1. Y₃InN₄ (space group #139): DFT (PBEsol) volume 13.9 Å³ per atom
2. La₂FeAlO₆ (space group #123): DFT (PBE) (remark: doubtful) largest spin moment on one atom 2.112 μB
3. zinc-blende boron monophosphide: PET-OMat-S (machine-learned potential) (remark: without LO-TO splitting) highest zone-center phonon frequency 798 cm⁻¹ [experiment: highest zone-centre phonon = 794 cm⁻¹ (zinc blende, 300 K, Raman scattering)]
4. TiVO₄ (space group #65), -2.4% biaxial strain in the (100) plane: DFT (PBEsol) net magnetic moment 0.17 μB per atom
5. HfZrCN (space group #160), +1% biaxial strain in the (0001) plane: DFT (PBE) calculated band gap 0.00 eV
6. HgGeO₃ (space group #155): r2SCAN+D3(BJ) (remark: doubtful: it includes the strain energy of another functional's geometry) formation energy -1.12 eV per atom
7. CaCu5-type LaCo₅ (space group #191), +2% biaxial strain in the (0001) plane, other dimensions held: DFT (PBE) mean distance to the nearest neighbour 2.555 Å, shortest distance from Co to its first shell of neighbours 2.472 Å, longest distance from Co to its first shell of neighbours 2.568 Å
8. GeZrCSn (space group #156): DFT (PBE) (remark: doubtful: it includes the strain energy of another functional's geometry) formation energy 0.45 eV per atom
9. CsRbSCl₆ (space group #119): HSE06@PBE calculated band gap 3.03 eV
10. alpha-Bi₂SeO₅ (space group #39), +0.5% uniaxial strain along [001]: PBE+D3(BJ) lattice constant a 11.35 Å, lattice constant b 16.39 Å, lattice constant c 5.551 Å, density 7.425 g/cm³, mean distance to the nearest neighbour 1.959 Å, shortest distance from Se to its first shell of neighbours 1.717 Å [experiment: Bi2SeO5 (Aem2): a = 11.425, b = 16.244, c = 5.487 Å (293 K, diffraction, on the paper's own axes)]
11. HfGeW₂O₁₀ (space group #25): DFT-LDA (remark: doubtful: it includes the strain energy of another functional's geometry) formation energy -2.50 eV per atom
12. CdSnO₂ (space group #11): PBE+D3(BJ) lattice constant a 5.094 Å, lattice constant b 3.515 Å, lattice constant c 7.799 Å, density 6.354 g/cm³, mean distance to the nearest neighbour 2.137 Å, β of the conventional cell 100.0 °